triclinic Ag1 I3 O9 Pd1 (P-1) | vdW-DF2 | formation energy: -0.40 eV atom⁻¹
cubic BaTiO3 (Pm-3m) | optB88-vdW | formation energy: -3.43 eV atom⁻¹ [lab value: BaTiO3 (P4mm): formation enthalpy -394.8 kcal/mol]
tetragonal Cu2 Rb2 S4 Ti1 (P42/mcm) | DFT (r2SCAN) | atomization energy per atom: 4.10 eV atom⁻¹
orthorhombic Ba1 Hg1 Se2 (Pmc21) | DFT (r2SCAN) | a-axis lattice constant: 4.424 Å | lattice parameter b: 15.045 Å | cell length c: 7.698 Å [lab value: a = 4.358, b = 14.881, c = 7.59 Å (153 K, diffraction, on the paper's own axes)]
half-Heusler LaPdBi | hybrid DFT (HSE06) | isotropic modulus of rigidity: 37.0 GPa | effective isotropic Young modulus Y: 95.5 GPa | Poisson coefficient ν in the isotropic approximation: 0.290 | elastic stiffness coefficient c11: 134 GPa | elastic stiffness coefficient c12: 46.7 GPa | elastic stiffness coefficient c13: 46.7 GPa [lab value: Young's modulus 83 GPa (half-Heusler, polycrystal, spark plasma sintered, PEM)]
orthorhombic perovskite SrPbO3, single point on the r2SCAN geometry | evGW0 | calculated lowest direct bandgap: 1.66 eV [lab value: band gap 1.76 eV (optical)]
rocksalt LiCl (Fm-3m) | PBE+D3 | elastic stiffness coefficient c33: 68.4 GPa | elastic stiffness coefficient c44: 27.9 GPa | elastic stiffness coefficient c66: 27.9 GPa [lab value: C44 24.6 GPa (single crystal, 300 K)]
hexagonal Sc5 Sn3 (P63/mcm) | BLYP | volume per atom: 24.5 A^3/atom [lab value: volume 22.85 Å³/atom (diffraction)]
cubic B6 Si1 (Pm-3m) | DFT (PBE) | a-axis lattice constant: 4.133 Å [lab value: a = 4.13 Å (diffraction)]
spinel CdCr2O4 (Fd-3m) | revPBE | top Γ-point phonon frequency ν_max with the long-range dipole-dipole (LO-TO) correction: 630 cm^-1
orthorhombic Ge3 Ni1 Y1 (Cmmm) | DFT (PBEsol) | a-axis lattice constant: 4.052 Å | lattice parameter b: 21.427 Å | cell length c: 4.035 Å [lab value: a = 4.054, b = 21.52, c = 4.062 Å (orthorhombic SmNiGe3-type, 300 K, Cmmm setting, powder x-ray diffraction with Si reference, on the paper's own axes)]
T′-Nd2CuO4 (I4/mmm) | B3LYP (remark: 4f levels left out) | calculated lowest direct bandgap: 2.70 eV
orthorhombic B6 Na3 O13 V1 (P212121) | rVV10 | volume per atom: 10.7 A^3/atom [lab value: volume 10.77 Å³/atom (273 K, diffraction)]
full-Heusler Co2TiSn | r2SCAN+D4 | a-axis lattice constant: 6.040 Å [lab value: a = 6.073 Å (298 K)]
rhombohedral C2 K2 Mg1 O6 (R-3m) | PBEsol, Reuss's bound, as under hydrostatic pressure | B0: 49 GPa [lab value: bulk modulus 57 GPa (single crystal, synchrotron single-crystal XRD in a diamond-anvil cell)]
D03 Fe3Al | vdW-DF3-opt2 | formation energy: -0.19 eV atom⁻¹ [lab value: formation enthalpy -78 kJ/mol, or -0.202 eV/atom (assessed experimental data)]
half-Heusler TiCoSb (F-43m) | RPBE | P-wave velocity: 5.62 km/s | transverse elastic wave velocity: 3.17 km/s | θ_Debye: 404 K [lab value: longitudinal speed of sound 5.699 km/s, transverse speed of sound 3.237 km/s, Debye temperature 417 K (half-Heusler, from elastic constants, sound velocity measurement)]
calcite-type VBO3 (R-3c) | r2SCAN+D4 | local spin moment on V: 1.59 μB
H-form P4O10 | HSEsol | calculated lowest direct bandgap: 8.06 eV
HgCr2S4 (Fd-3m) | HSEsol (remark: the highest polar mode's) | zone-center TO phonon frequency: 380 cm^-1
HfAu2 (I4/mmm) | DFT-LDA | volume per atom: 17.5 A^3/atom
2D layered perovskite Cs3Sb2I9 | DFT (r2SCAN) | calculated lowest direct bandgap: 1.68 eV
K3NaSn3Se8 (P4/nbm) | r2SCAN0 | volume per atom: 30.9 A^3/atom
orthorhombic Ba1 S5 Sn2 (Pccn), r2SCAN+rVV10 optimized structure | HISS | calculated band-gap energy: 2.92 eV [lab value: Ba1 S5 Sn2 (orthorhombic): band gap 2.35 eV (single crystal, approximate value)]